DFT results

Task: estimate the r²SCAN result for orthorhombic CuCa2O3 [Immm].
Answer: magnetization M 0.00 μ_B/atom

Task: estimate the r²SCAN result for EuPt2 [Fd-3m].
Answer: magnetization M 2.34 μ_B/atom
In the lab, it shows a net moment of 2.33 μB/atom (by magnetisation measurements, on a single crystal).